DFT results

At the r2SCAN level, Y6CrTe2 (space group P-62m) shows a ρ of 5.51 g/cc, an energy relative to competing phases of 42 meV/atom, a cohesive energy of 4.30 eV atom⁻¹ and a density of states at the Fermi level of 0.63 per eV per atom.
At the r²SCAN+U level, FeO2 (space group I-42d, tetragonal) shows an average volume per atom of 14.7 A^3/atom. As measured, FeO2 (P1) has a volume of 14.21 Å³/atom (diffraction).
According to r2SCAN, Ba3CaGeN4 (space group P212121, orthorhombic) has a formation energy of -0.78 eV atom⁻¹.
According to r2SCAN, ThCuAsSe (space group P21/c) has a ρ of 8.49 g/cc and a cohesive energy of 5.01 eV atom⁻¹.
At the r²SCAN+rVV10 level, LaRhCuZn (space group P2/m, monoclinic) shows a ρ of 8.57 g/cc, a cohesive energy of 4.37 eV atom⁻¹ and a density of states at the Fermi level of 0.57 per eV per atom.
At the r2SCAN level, Pt3AgO (space group P-3) shows a formation energy of -0.11 eV atom⁻¹.
According to r2SCAN, Mn2Ga (space group I4/mmm, tetragonal) has a largest atom-resolved magnetic moment of 3.68 μB, a spontaneous magnetization of 0.00 T, an absolute DOS spin polarization at E_F of 0.00 % and an energetic preference for ferromagnetism over the lowest-lying alternative ordering of -22.8 meV per magnetic atom. Experimentally, Mn2Ga (phase not stated) has a saturation magnetisation of 0.59 T (298 K).
According to r2SCAN, ScNiP (space group P-6m2) has a magnetic moment per atom of 0.00 μ_B/atom.